Calculated properties

- tantalum niobium nitride TaNb₂N₃ (space group Imm2): r²SCAN lattice constant a 2.948 Å, lattice constant b 17.27 Å, lattice parameter c 5.106 Å
- gallium aluminum selenide GaAlSe₃ (space group R3c): r²SCAN lattice constant a 6.449 Å, lattice parameter c 17.48 Å
- Nb₂W₂S₇Te (space group P3m1), Ta_W defect (site 2 of 2), 1 of 6 replaced: r²SCAN+D3(BJ) lattice constant a 3.294 Å, lattice parameter c 24.97 Å, average distance from the dopant site to its 6 nearest neighbors 2.463 Å, relative variation of the volume per atom 0.565 %
- InBP2 (space group R3m): r²SCAN lattice constant a 3.674 Å, lattice parameter c 37.52 Å, mass density 4.261 g/cm3, avg. NN distance rNN 2.162 Å, minimum distance between any two atoms 1.944 Å
- BiSF (space group Pnma), Sb_Bi defect, 1 of 8 replaced: r²SCAN+D3(BJ) lattice constant a 6.717 Å, lattice constant b 3.912 Å, lattice parameter c 8.556 Å, average distance from the dopant site to its 6 nearest neighbors 2.637 Å, relative variation of the volume per atom 0.139 %
- Zr₄SnSe₅Te₅ (space group P3m1): r²SCAN+D3(BJ) lattice constant a 3.896 Å, lattice parameter c 32.44 Å
- CaCu₂SiSe₃Te (space group Cm): HSE lattice constant a 8.567 Å, lattice constant b 8.961 Å, lattice parameter c 6.508 Å, mass density 4.711 g/cm3, avg. NN distance rNN 2.421 Å, average distance from Ca to its 4 nearest neighbors 2.954 Å
- hafnium nickel silicide Hf₃Ni₄Si₄ (space group Immm), Zr_Hf defect (6-fold site), 1 of 9 replaced: r²SCAN lattice constant a 3.828 Å, lattice constant b 6.338 Å, lattice parameter c 12.58 Å, average distance from the dopant site to its 6 nearest neighbors 2.721 Å, relative variation of the volume per atom 0.235 %
- Ga5Al3As8 (space group P-4m2), Sn substituting for Ga (site 2 of 2), 1 in 20: r²SCAN lattice constant a 8.060 Å, lattice parameter c 5.693 Å, average distance from the dopant site to its 4 nearest neighbors 2.619 Å, relative variation of the volume per atom 1.366 %
- RbDyO2 (space group R-3m), Hf substituting for Dy, 1 in 7: GGA-PBEsol lattice constant a 3.445 Å, lattice parameter c 19.32 Å, average distance from the dopant site to its 6 nearest neighbors 2.134 Å, relative variation of the volume per atom -0.946 %
- monoclinic ScOF: r²SCAN lattice constant a 5.184 Å, lattice constant b 5.159 Å, lattice parameter c 5.252 Å, mass density 3.837 g/cm3, avg. NN distance rNN 2.094 Å, β angle of the conventional unit cell 99.81 degrees; vs measured: a = 5.167, b = 5.147, c = 5.248 Å (experimental cell quoted from Mater. Res. Bull. 14, on the paper's own axes)
- W2Mo4C5Si (space group P3m1), Ga substituting for Si, 1 in 4: r²SCAN lattice constant a 2.921 Å, lattice parameter c 18.04 Å, average distance from the dopant site to its 6 nearest neighbors 2.612 Å, relative variation of the volume per atom 0.342 %
- Sn₄SeTe₃ (space group Cmmm), As_Se defect, 1 of 4 replaced: r²SCAN lattice constant a 8.889 Å, lattice constant b 12.54 Å, lattice parameter c 4.403 Å, average distance from the dopant site to its 6 nearest neighbors 2.948 Å, relative variation of the volume per atom -0.976 %
- Sn4Ge3Si5 (space group Pm): r²SCAN lattice constant a 7.220 Å, lattice constant b 4.135 Å, lattice parameter c 10.20 Å
- Ca-Nb-Ir compound CaNb₂Ir₂ (space group I4/mmm), Ta_Nb defect, 1 of 10 replaced: r²SCAN lattice constant a 4.455 Å, lattice parameter c 10.38 Å, average distance from the dopant site to its 4 nearest neighbors 2.575 Å, relative variation of the volume per atom -0.012 %
- scandium gallium nitride Sc₄GaN₅ (space group Immm): r²SCAN lattice constant a 3.152 Å, lattice constant b 4.495 Å, lattice parameter c 15.67 Å, mass density 4.780 g/cm3, avg. NN distance rNN 2.207 Å, minimum distance between any two atoms 2.176 Å
- V₄AuSiC₂ (space group P6̄m2): r²SCAN lattice constant a 2.947 Å, lattice parameter c 12.58 Å, mass density 7.951 g/cm3, avg. NN distance rNN 2.175 Å, minimum distance between any two atoms 1.993 Å
- Mn-Pd-Au compound MnPd₁₄Au (space group P4/mmm), Cd_Pd defect (site 3 of 5), 1 of 28 replaced: GGA-PBEsol lattice constant a 5.515 Å, lattice parameter c 7.771 Å, average distance from the dopant site to its 12 nearest neighbors 2.775 Å, relative variation of the volume per atom 0.758 %
- B1 PbTe, Mn_Pb defect, 1 of 16 replaced: r²SCAN lattice constant a 6.498 Å, average distance from the dopant site to its 6 nearest neighbors 3.059 Å, relative variation of the volume per atom -1.732 %
- In₅Ga₂P₆As (space group Cm): r²SCAN lattice constant a 13.57 Å, lattice constant b 4.102 Å, lattice parameter c 12.36 Å, β angle of the conventional unit cell 95.86 degrees
- L21 NbCo₂Al, W_Nb defect, 1 of 8 replaced: r²SCAN lattice constant a 5.927 Å, average distance from the dopant site to its 8 nearest neighbors 2.530 Å, relative variation of the volume per atom -0.402 %
- Zr-Fe-Co compound Zr₅Fe₄Co (space group P4/mmm): r²SCAN lattice constant a 3.204 Å, lattice parameter c 16.07 Å, mass density 7.434 g/cm3, avg. NN distance rNN 2.772 Å, minimum distance between any two atoms 2.761 Å
- Ir-Rh-Co compound Ir₂Rh₃Co₅ (space group P3m1): GGA-PBEsol lattice constant a 2.625 Å, lattice parameter c 20.63 Å
- Nb-V-Al compound NbVAl₆ (space group P4/mmm), W_V defect, 1 of 4 replaced: r²SCAN lattice constant a 3.798 Å, lattice parameter c 8.405 Å, average distance from the dopant site to its 12 nearest neighbors 2.775 Å, relative variation of the volume per atom 0.242 %
- Zr₃SSe₃Te₂ (space group P3m1), Sb_Te defect (site 1 of 2), 1 of 8 replaced: r²SCAN+D3(BJ) lattice constant a 3.811 Å, lattice parameter c 19.09 Å, average distance from the dopant site to its 3 nearest neighbors 2.954 Å, relative variation of the volume per atom -0.449 %
- zinc cadmium mercury selenide Zn₂CdHgSe₄ (space group I4̄2m): HSE lattice constant a 5.902 Å, lattice parameter c 11.97 Å, mass density 6.047 g/cm3, avg. NN distance rNN 2.530 Å, average distance from Se to its 4 nearest neighbors 2.571 Å
- Ti-Cu-Al compound TiCu₄Al (space group Cmmm): r²SCAN lattice constant a 4.316 Å, lattice constant b 8.177 Å, lattice parameter c 4.310 Å, mass density 7.183 g/cm3, avg. NN distance rNN 2.519 Å, average distance from Cu to its 14 nearest neighbors 2.716 Å
- Ta (space group Im-3m), Cu substituting for Ta, 1 in 32: r²SCAN lattice constant a 3.295 Å, average distance from the dopant site to its 8 nearest neighbors 2.813 Å, relative variation of the volume per atom -0.989 %
- titanium silicide Ti₅Si₃ (space group P6₃/mcm): r²SCAN lattice constant a 7.448 Å, lattice parameter c 5.116 Å; vs measured: a = 7.444, c = 5.143 Å (hexagonal)
- wurtz-stannite Ag₂CdSiS₄, Mg_Cd defect, 1 of 4 replaced: HSE lattice constant a 7.670 Å, lattice constant b 7.071 Å, lattice parameter c 6.593 Å, average distance from the dopant site to its 4 nearest neighbors 2.481 Å, relative variation of the volume per atom -0.743 %
- Ta-Mo-Co compound Ta₂MoCo (space group P4/mmm): r²SCAN lattice constant a 3.176 Å, lattice parameter c 6.115 Å, mass density 13.91 g/cm3, avg. NN distance rNN 2.706 Å, minimum distance between any two atoms 2.694 Å
- Zn₃S₂Te (space group Cc), Br_S defect (site 1 of 2), 1 of 12 replaced: r²SCAN lattice constant a 6.961 Å, lattice constant b 12.03 Å, lattice parameter c 6.931 Å, average distance from the dopant site to its 4 nearest neighbors 2.682 Å, relative variation of the volume per atom 2.676 %